Sm2Ru3Si5 (P4/mnc): theory against experiment

Volume: calculated: r2SCAN 16.47 Å³/atom | experiment: 16.44 Å³/atom (diffraction)